Calculated properties

Compound  Symmetry  System  Theory  net magnetization [μB per atom]  measured
BaRu2Sn  R-3m  -  DFT (r2SCAN)  0.4  -
MoN2F4  No. 2  [100] axis strained uniaxially by -0.8%  r2SCAN+rVV10  0.3  -
europium dicarbide  No. 139  biaxial ε_∥ = +3%, (001) plane  DFT-PBEsol  2.3  unstrained EuC2 (C2/c): saturation moment per atom 2.233 μB (ceramic, 2.5 K, vibrating sample magnetometry up to 14 T)
SrCo2As2  No. 139  -  DFT-PBEsol  0.2  -